First-principles data

wurtzite magnesium telluride, +4.5% biaxial strain in the (10-10) plane, other dimensions held
functional: DFT-PBEsol
computed bandgap: 1.89 eV
lab value: unstrained MgTe (β, wurtzite, P63mc): band gap 3.49 eV (direct)

monoclinic magnesium tungstate
functional: PBE0@PBE
computed bandgap: 5.85 eV
lab value: band gap 4.06 eV (wolframite, monoclinic)

ZnTiCO (R3m), +1.5% biaxial strain in the (10-10) plane, other dimensions held
functional: PET-OMat-S (machine-learned potential)
remark: without LO-TO splitting
highest optical phonon frequency at Γ: 721 cm-1

GeO₁₂Si₄Sn (C2)
functional: GLLB-SC
computed direct band gap: 6.915 eV

ReSe₃TaTe (P3m1)
functional: r2SCAN+rVV10
mean density of states in a window of roughly ±0.2 eV centred on E_F: 0.621 states/eV per atom
spin polarization near the Fermi level: 25.64 %
largest on-site spin moment: 0.609 μ_B

rhodium (Rh) (Fm3̄m)
functional: PBE+rVV10L
C44: 196.0 GPa
Poisson's ratio (Voigt–Reuss–Hill average): 0.251
longitudinal wave velocity of the polycrystalline aggregate: 6.281 km/s
S-wave velocity of the polycrystalline material: 3.621 km/s
Debye temperature from elastic constants: 498.0 K
lab value: C44 184 GPa (fcc, 300 K), Poisson's ratio 0.26 (polycrystal, 295 K), longitudinal speed of sound 6190 m/s, or 6.19 km/s, transverse speed of sound 3470 m/s, Debye temperature 480 K (fcc)

Al₃GaIn₂N₄P₂ (P1), +2.4% biaxial strain in the (001) plane
functional: PET-OMat-S+D3(BJ) (machine-learned potential)
energy difference ΔE with respect to the unstrained lattice: 12.05 meV/atom
⟨σ_∥⟩ (tension positive): 5.441 GPa

Cd2ZnS3 (I-4m2)
functional: SevenNet-l3i5 (machine-learned potential)
K_0: 59 GPa

copper manganese fluoride (Cu₅MnF₈) (R3̄m)
functional: PBE+U
E_f: -1.64 eV atom⁻¹

HgCoMn4O8 (F-43m)
functional: PBE+U
magnetic moment per atom: 0.93 μB per atom

strontium lead zirconium oxide (SrPbZr₂O₆) (I4̄2m)
functional: revTPSS
remark: doubtful
CBM effective mass: 0.48 m₀

Pt-Cu-Al compound PtCu₂Al (R3̄m)
functional: EAM (force field)
remark: doubtful: it relaxed to a cell whose proportions differ from the given one's by over 8%
min. optical phonon freq. at Γ (imag. as negative): 67.75 cm-1

O₁₃Pb₄Sb₂Sn₂ (Imm2)
functional: DFT-PBE
computed bandgap: 1.32 eV

B₂GaN₂P (Amm2)
functional: rVV10
remark: doubtful
hole eff. mass (directional harmonic avg.): 0.825 m₀

AlBN₂ (R3m), +1% biaxial strain in the (0001) plane
functional: SevenNet-l3i5 (machine-learned potential)
energy difference ΔE with respect to the unstrained lattice: 2.807 meV/atom
⟨σ_∥⟩ (tension positive): 5.277 GPa

HgSTe₅Zn₅ (P3m1)
functional: DFT-r2SCAN
remark: doubtful: the gap is so narrow that the bands may be inverted
hole eff. mass (directional harmonic avg.): 0.255 m₀